diffusion Monte Carlo on cohesion (with LDA's fixed nodes, against r2SCAN+rVV10) predicts that LiCa<sub>2</sub>C<sub>3</sub>H in P4/mbm, tetragonal has a DMC correction to E<sub>coh</sub> of -0.24 eV/atom. DFT-r2SCAN predicts that Ti<sub>2</sub>C (dititanium carbide) in R-3m, rhombohedral has a shear modulus μ of 69 GPa and a Young's modulus of elasticity of 179 GPa. DFT-PBEsol gives NbVCo intermetallic in Amm2, orthorhombic a mass density of 8.37 g/cm^3, a signed distance to the hull of all other phases (positive above) of 30 meV per atom and a density of states at the Fermi energy of 1.34 per eV per atom. DFT-HSE06 predicts that Cu1 In1 S1 Se1 in I2<sub>1</sub>2<sub>1</sub>2<sub>1</sub>, orthorhombic has a calculated min. direct gap of 1.06 eV, a mass density of 5.19 g/cm^3 and a signed distance to the hull of all other phases (positive above) of 6 meV per atom. Experiment gives Cu1 In1 S1 Se1 (alloy, I-42d) a band gap of 1.2 eV. DFT-r2SCAN predicts that the (111) surface of K5Sc3F14 in P4/mnc has a surface energy γ of 0.53 J/m^2. DFT-r2SCAN predicts that Ca<sub>2</sub>Ni<sub>7</sub> intermetallic in R-3m, rhombohedral (remark: the magnetic order is undecided) has a maximum on-site magnetic moment of 0.61 μ_B, a saturation magnetic polarisation J<sub>s</sub> of 0.28 T, an abs((N_↑ − N_↓)/(N_↑ + N_↓)) at E<sub>F</sub> of 56 % and a FM stabilisation energy against the most favourable competing order of 4 meV per magnetic atom. r2SCAN+rVV10 gives tin selenide (Sn<sub>3</sub>Se<sub>4</sub>) in R-3m, rhombohedral a mass density of 6.03 g/cm^3, a signed distance to the hull of all other phases (positive above) of 39 meV per atom, an energy of cohesion of 3.45 eV/atom and a density of states at the Fermi energy of 0.35 per eV per atom. derived from diffusion Monte Carlo on cohesion (with LDA's fixed nodes) and from the RPA on formation and cohesion (on r2SCAN's orbitals) predicts that TeF<sub>6</sub> (tellurium hexafluoride) in R-3, rhombohedral has a cohesive energy missed by the RPA of 0.00 eV/atom. r2SCAN+rVV10 gives cubic antiperovskite Ca<sub>3</sub>PN a shear modulus μ of 59 GPa and a Young's modulus of elasticity of 139 GPa. DFT-r2SCAN predicts that the (114) surface of Mg3MnTe4 in P-4m2 has a surface energy γ of 0.39 J/m^2. r2SCAN+rVV10 gives potassium magnesium antimonide (KMgSb) in P4/nmm, tetragonal a mass density of 3.27 g/cm^3, a signed distance to the hull of all other phases (positive above) of -128 meV per atom and an energy of cohesion of 2.59 eV/atom. DFT-HSE06 gives Ag1 In1 Se1 Te1 in I2<sub>1</sub>2<sub>1</sub>2<sub>1</sub>, orthorhombic a calculated min. direct gap of 0.94 eV.